We ran GFN1-xTB (tight binding) on Ge3Si (No. 12) and found that its average volume per atom is 23.7 Å³ per atom.
When wurtzite GaAs is calculated with GFN1-xTB (tight binding), the average volume per atom is 24.1 Å³ per atom. In experiments on GaAs (F-43m), the volume is 22.59 Å³/atom (diffraction).